Formula	Space group	Case	Method	Remark	Result	measured
1T-TiSeS	-	superlattice with a 1 + 1 repeat	SCAN	doubtful	N(E) within ~0.4 eV of E_F 0.180 states/eV per atom	-
SnZnSe2	-	2D sheet, bilayer, parallel stacking, Se over Se	PET-OMAD-S+D3(BJ) (machine-learned potential)	-	adhesion energy between the two layers 0.362 J/m2	-
InS (indium monosulfide)	-	2D sheet	PBEsol+D3(BJ)	-	ionisation energy 6.30 eV	-
Fe2CoPt3Ni2	Pmm2	-	DFT-PBE	-	formation energy per atom -0.17 eV atom⁻¹	-
HfCo2	Fd-3m	-	TPSS	-	cell volume per atom 13.1 Å^3/atom	volume 13.68 Å³/atom (diffraction)
Li2TaNbN2Cl2	P-6m2	1 + 1 superlattice	AM05	-	cell volume per atom 13.5 Å^3/atom	-
InSe (indium monoselenide)	-	2D sheet, bilayer, 0° twist, Se at the hollow site	PBE+D3(BJ)	-	ionisation energy 5.63 eV	-
ordered PbHf0.5Ti0.5N2	Pmc2_1	superlattice with a 2 + 2 repeat	DFT-r2SCAN	-	calculated band gap 2.29 eV	-